First-principles data

D022 TaAl3 [No. 139] / vdW-DF3-opt2 (remark: without LO-TO splitting) / maximum zone-center phonon frequency (no LO-TO splitting): 353 cm⁻¹
wurtzite InAs [No. 186], uniaxial strain ∥ [0001]: +0.8% / PBEsol (remark: without LO-TO splitting) / maximum zone-center phonon frequency (no LO-TO splitting): 210 cm⁻¹ [experiment: InAs (P63mc): highest zone-centre phonon 217.2 cm⁻¹ (nanostructure, 78 K, Raman scattering)]